* Re3B (space group No. 182): r2SCAN meta-GGA density 18.38 g/cm³, cohesive energy 7.05 eV/atom, states at Fermi level 0.451 per eV per atom; vs experimental value: Re3B (Cmcm): density = 19.4 g/cm³
* SrGe4O9 (space group No. 150): r2SCAN+U, at the ground state's structure estimated depth of Ce³⁺'s 5d level below the conduction band 0.17 eV
* Mg9Al (space group P-6m2): r2SCAN meta-GGA formation energy 0.02 eV per atom
* BaLa2NiO5 (space group No. 113), (100)-oriented surface: r2SCAN+U+rVV10 surface energy 1.00 J/m²
* TiNbB2 (space group Cmcm): r2SCAN meta-GGA volume 11.4 Å³ per atom
* FeZrN2 (space group No. 166): r2SCAN meta-GGA formation energy -1.01 eV per atom
* NaSr6O6(O2) (space group No. 14): r2SCAN meta-GGA volume 16.3 Å³ per atom
* NiPtBe2 (space group Fm-3m), (100) surface, no spin: r2SCAN meta-GGA work function 4.48 eV
* CdSiN2 (space group No. 33), (100)-oriented surface, against: water: r2SCAN+rVV10 semilocal ionisation energy 5.62 eV, semilocal electron affinity 3.49 eV
* Mg3MnO4 (space group No. 65), neutral missing O atom (V_O), O-rich: r2SCAN+U formation energy 6.58 eV
* Cu4GeS4 (space group No. 14), (11-1)-oriented surface: r2SCAN meta-GGA (remark: perhaps lowered by a distortion) surface energy 0.34 J/m²
* Mo2N3 (space group No. 193): r2SCAN meta-GGA density 7.78 g/cm³, cohesive energy 5.63 eV/atom, states at Fermi level 0.043 per eV per atom
* PbBi2(TeO6)(SeO4)2 (space group P-31c): r2SCAN+rVV10 density 6.05 g/cm³, energy above competing phases 108 meV/atom, cohesive energy 3.76 eV/atom
* C49-titanium disilicide: DFT (PBEsol) volume 13.9 Å³ per atom; vs experimental value: TiSi2 (Fddd): volume = 14.14 Å³/atom (diffraction)
* CdIn2GeN4 (space group No. 82): r2SCAN meta-GGA bulk modulus 151 GPa
* ordered Sr0.8Ca0.2O (space group No. 194): r2SCAN meta-GGA magnetic moment 0.00 μB per atom
* Ag2Ga2AlO5(OH) (space group No. 11): r2SCAN meta-GGA shear modulus 54 GPa, Young's modulus 143 GPa
* PtTa7Nb7WO40 (space group No. 8): r2SCANh formation energy -2.73 eV per atom
* NiSnF4 (space group No. 2): r2SCAN+U volume 13.4 Å³ per atom
* AgTaS3 (space group No. 63), (011)-oriented surface: r2SCAN+rVV10 surface energy 0.50 J/m²
* Al3AsS3 (space group No. 25): HSE06 hybrid DFT computed band gap 2.62 eV
* Sr2As7I (space group No. 11): HSE06 hybrid DFT computed band gap 1.48 eV
* nickel monophosphide (space group No. 194), (10-11)-oriented surface, NSP calculation: r2SCAN meta-GGA surface energy 1.15 J/m²
* Sc2C (space group R-3m): r2SCAN+D4 (remark: the magnetic order is undecided) magnetic moment 0.05 μB per atom
* LaGdUO6 (space group C2/m): r2SCAN meta-GGA magnetic moment 0.00 μB per atom
* CsCuAl2Se4 (space group No. 46), (100)-oriented surface: r2SCAN meta-GGA (remark: may be polar) surface energy 0.45 J/m²
* B3 beryllium sulfide: r2SCAN meta-GGA shear modulus 70 GPa, Young's modulus 169 GPa
* Ho3Er3Ta4B20 (space group No. 191): DFT-LDA density 10.66 g/cm³, energy above competing phases 2 meV/atom, states at Fermi level 0.15 per eV per atom
* SrTi3Sb4 (space group No. 69): r2SCAN meta-GGA formation energy -0.74 eV per atom
* Sr8Zn4Ta3SbO20F4 (space group No. 1): r2SCAN+rVV10 formation energy -2.98 eV per atom
* Cd8BeTe9 (space group No. 21): r2SCAN meta-GGA electronic permittivity by r2SCAN 10.01
* neodymium tantalate (space group No. 23): DFT (PBEsol) shear modulus 31 GPa, Young's modulus 85 GPa